Calculated properties

[PET-OMAD-S (machine-learned potential)] SnSSe, sheet, strained +2% along both in-plane axes (remark: without LO-TO splitting): highest phonon wavenumber at q = 0 (without LO–TO splitting) = 309 1/cm
[MACE-MPA-0 (machine-learned potential)] ordered Ge0.5Si0.5C (P3m1), +1.2% (11-20) biaxial strain (remark: without LO-TO splitting): highest phonon wavenumber at q = 0 (without LO–TO splitting) = 735 1/cm
[CHGNet 0.3.0+D3(BJ) (machine-learned potential)] ordered AlTe0.5Se0.5, sheet, in the Ga2TeSe lattice (remark: without LO-TO splitting): highest phonon wavenumber at q = 0 (without LO–TO splitting) = 398 1/cm
[DFT-PBE] In2O3 (R3m) (remark: without LO-TO splitting): highest phonon wavenumber at q = 0 (without LO–TO splitting) = 571 1/cm; vs expt.: In2O3 (cubic bixbyite, Ia-3): highest zone-centre phonon 628 cm⁻¹ (powder, 300 K, Raman scattering)